Within GGA-PBEsol, AlBN2 (space group P3m1) ((0001) in-plane biaxial strain of +0.75%) (remark: without LO-TO splitting) is found to have a highest Γ-point phonon frequency of 1017 1/cm.

C4H6O (space group C2/c) was studied in r2SCAN+D3(BJ) (remark: doubtful: two programs disagree under rVV10), where its cell parameter a equals 14.63 Å and its unit-cell edge length c equals 8.415 Å. Measurements on it find a = 15.502, b = 9.066, c = 8.653 Å (single crystal, 200 K, single-crystal X-ray diffraction, on the paper's own axes).

Within r²SCAN, MoZr8 (space group I4/mmm) is found to have a formation energy from the elements of 0.08 eV atom⁻¹.

Ta2HfC (space group Cmmm) was studied in PET-MAD-S 1.6 (machine-learned potential), where its average volume per atom equals 16.0 Å3/atom.

Within HSE, Ag3Au4Mn2 (space group C2/m) is found to have a magnetization M of 1.04 μ_B/atom.

ReCuPb2O6 (space group Fm-3m) was studied in vdW-DF2 (remark: doubtful: the run may have ended in a false, metastable or unconverged electronic or spin state), where its electronic DOS in a window of about ±0.2 eV centered on the Fermi energy equals 0.568 states/eV per atom and its maximum local spin moment equals 0.000 Bohr magnetons.

Within GGA-PBEsol, Ce2O2S (space group P-3m1) is found to have an average volume per atom of 17.7 Å3/atom.

Within r²SCAN, BaPd2Si (space group Pmmn) is found to have an average volume per atom of 22.9 Å3/atom.

Within HSE06+D3, C3H3BrN2O3 (space group P21/m) (+0.5% biaxial strain in the (001) plane) is found to have a computed Eg of 4.32 eV.

Ni3W (space group Pm-3n) was studied in GGA-PBEsol, where its B0 equals 270 GPa.

CdBeZn2S4 (space group I-42m) was studied in PET-OMat-S (machine-learned potential), where its lowest Γ-point phonon frequency excluding acoustic modes (imaginary reported as negative) equals 80.08 1/cm.

Within HSE, Pt2Co3Si5 (space group P4/mmm) is found to have an average volume per atom of 11.8 Å3/atom.

MgY2Pd3 (space group P4/mmm) was studied in HSE, where its average volume per atom equals 19.8 Å3/atom.

Within rVV10, Pb2H6Zn (space group P2_1/c) is found to have a conduction-band effective mass of 0.34 m_0.

Within vdW-DF2, ZrNb2N (space group P4/nmm) is found to have an average volume per atom of 16.4 Å3/atom.

Within WC, GaCu2Mn (space group P4/mmm) (remark: not the ground state) is found to have a magnetization M of 0.71 μ_B/atom.